[DFT-r2SCAN] CoNbGe₂ (space group P4/nmm), (101) surface plane, t_film = 13.5 Å: computed band gap = 0.0 eV
[HISS] Sr₂ZnPAs (space group P2₁/m), (100) surface plane, t_film = 7.0 Å: computed band gap = 1.3 eV
[SOGGA] Zr₂SeS (space group Imma): computed band gap = 0.0 eV
[r2SCAN+rVV10] LiO3 (space group Imm2), (100) surface, 8.2 Å film: computed band gap = 0.0 eV
[HSEsol] SrCu, thin film exposing the (112̄0) face, film thickness ~8 Å: computed band gap = 0.0 eV
[HSE06+D3] ZrSn₂S₅Se (space group Cm), two-dimensional (2D) nanosheet, 2L: computed band gap = 1.4 eV
[HISS] Te₂As₂S (space group P1̄): computed band gap = 0.6 eV
[DFT-PBEsol] TiIrZn₂ (space group P2₁/m), (010) surface plane, t_film = 8.5 Å: computed band gap = 0.0 eV
[HSE12s] Pt₂PdB (space group Cmcm): computed band gap = 0.0 eV
[DFT-HSE06] M-type GdTaO4 (space group C2/c), (010) surface, 11.0 Å film: computed band gap = 5.4 eV
[HSE03] Ca2CoWO6 (space group Fm-3m): computed band gap = 0.0 eV
[HISS] Zr₆GaSb₂ (space group P6̄2m): computed band gap = 0.0 eV
[rev-vdW-DF2] TiS2 (space group R3m), sheet, 2 layers: computed band gap = 0.4 eV; vs expt.: TiS2 (P-3m1): band gap = 1.0 eV (film, 1 layer, ARPES)
[DFT-HSE06] V₃Mo₂Rh (space group P4/mmm), (101) surface plane, t_film = 8.6 Å: computed band gap = 0.0 eV
[M06-SX] Ga₄Al₄Te₃SeS₄ (space group P3m1): computed band gap = 1.8 eV
[PBEsol+DMFT] PtNiS₄ (space group P2/m), two-dimensional (2D) nanosheet, 1 ML: computed band gap = 0.5 eV
[HISS] Pd4Al (space group P213), (001) surface, 9.9 Å film: computed band gap = 0.0 eV
[DFT-HSE06] Ti6SnSb2 (space group P-62m), (10-10) surface, 12.4 Å film: computed band gap = 0.0 eV
[HSE12s] Hf₃Zr₂CN₄ (space group I4/mmm), (110) surface plane, t_film = 6.8 Å: computed band gap = 0.0 eV
[DFT (LDA)] HfAu₄ (space group Fmmm): computed band gap = 0.0 eV
[DFT (LDA)] U₂Ni₂Sn (space group P4/mbm), (100) surface plane, t_film = 13.3 Å: computed band gap = 0.0 eV; vs expt.: bulk U2Ni2Sn (P4/mbm): band gap = 0 eV (a metal, no gap)
[DFT-r2SCAN] InBiS2 (space group C2/m), (010) surface, 7.4 Å film: computed band gap = 0.2 eV
[N12-SX] KZnP, (11-20) film, about 8 Å thick, with Cs for the outermost K: computed band gap = 2.0 eV
[DFT-r2SCAN] Ca2NiCuSn4 (space group Amm2): computed band gap = 0.0 eV